{"compound": "zinc-blende CdSe", "space_group": "F-43m", "method": "PBE+D3(BJ)", "mean atomic volume [Å³ per atom]": 29.0, "measured": "CdSe (P63mc): volume = 28.05 Å³/atom (diffraction)"}
{"compound": "ordered Sn0.75Ge0.25O2", "space_group": "P2", "method": "PBEsol", "mean atomic volume [Å³ per atom]": 11.3}